According to PBEsol, VTaNb2C4 (vanadium tantalum niobium carbide) in I-4m2 has a bulk modulus K of 324 GPa. At the PBEsol level, A15 IrNb3 shows a bulk modulus K of 241 GPa. At the PBEsol level, GaCaGeH in P3m1 shows a bulk modulus K of 56 GPa. At the PET-OMAD-S (machine-learned potential) level, LiAg3Br4 in Pm-3m shows a bulk modulus K of 44 GPa. At the PET-OMAD-S (machine-learned potential) level, ordered Zn0.5Cd0.5S in P-4m2 shows a bulk modulus K of 67 GPa. According to PET-OMAD-S (machine-learned potential), ordered YSb0.75P0.25 in Pm-3m has a bulk modulus K of 65 GPa. At the LDA level, B2 YRh in Pm-3m shows a bulk modulus K of 132 GPa. At the PBEsol level, ZrAlCSi in P4/mmm shows a bulk modulus K of 125 GPa. According to PBEsol, LuRu2Si2 (lutetium ruthenium silicide) in I4/mmm has a bulk modulus K of 173 GPa. According to MACE-MPA-0+D3(BJ) (machine-learned potential), NaTlSe2 (sodium thallium selenide) in R-3m has a bulk modulus K of 39 GPa. According to PBEsol, zinc-blende InSb in F-43m has a bulk modulus K of 43 GPa. In experiments on it, the bulk modulus is 47 GPa (zincblende). At the PBEsol level, YScAlN3 (yttrium scandium aluminum nitride) in P3m1 shows a bulk modulus K of 203 GPa. According to PBEsol, defect chalcopyrite Ga2ZnTe4 has a bulk modulus K of 35 GPa. As measured, Ga2ZnTe4 (alloy, I-42m) has a bulk modulus of 39.8 GPa (295 K, diamond-anvil X-ray diffraction to 12.1 GPa). According to PBE+D3(BJ), SiC in Cmmm has a bulk modulus K of 119 GPa. As measured, SiC (β, F-43m) has a bulk modulus of 220 GPa. At the PBEsol level, AuCuSn2 in P-3m1 shows a bulk modulus K of 93 GPa. According to PBEsol, hexagonal close-packed Lu has a bulk modulus K of 51 GPa. Experimentally, it has a bulk modulus of 48 GPa (polycrystal, 298 K). According to PBEsol, Ni3O2 (nickel oxide) in R-3m has a bulk modulus K of 101 GPa. According to LDA, MoRu2Al in Fm-3m has a bulk modulus K of 279 GPa. At the PET-OMAD-S (machine-learned potential) level, CaRh2P2 in I4/mmm shows a bulk modulus K of 140 GPa. At the PBEsol level, ordered ScAs0.25P0.75 in Pm-3m shows a bulk modulus K of 101 GPa. According to r²SCAN, Tc in Fm-3m has a bulk modulus K of 318 GPa. Experimentally, Tc (P63/mmc) has a bulk modulus of 288 GPa (X-ray diffraction in a diamond anvil cell to 67 GPa). According to PBEsol, half-Heusler BiNiSc has a bulk modulus K of 101 GPa. At the SevenNet-0 (machine-learned potential) level, Zr3MoN4 (zirconium molybdenum nitride) in P-6m2 shows a bulk modulus K of 240 GPa. According to PBEsol, ZrSiC2 in P3m1 (uniaxially strained by +1.2% along [11-20]) has a bulk modulus K of 162 GPa.